Simulation summary

linear response in r2SCAN run on TaH2 (Fm-3m, cubic) finished: electron-phonon coupling λ = 0.87
r2SCAN, for the best-conducting or the mean polarisation run on Sc5Pt9Si7 (P-6, hexagonal), wavelength: 633, thickness: 10 (remark: above a zero of ε1 at 0.27 eV that is too damped to count) finished: energy of the lowest plasmon for the best-conducting or the mean polarisation = 19.21 eV
Boltzmann equation in PBEsol run on YAgS2 (P3m1, trigonal) finished: mean lattice thermal conductivity at 300 K by the Boltzmann equation in PBEsol = 1.20 W/(m K)
r2SCAN run on D019 MoRh3 finished: volume = 14.0 Å³ per atom [observed: volume = 14.02 Å³/atom (diffraction)]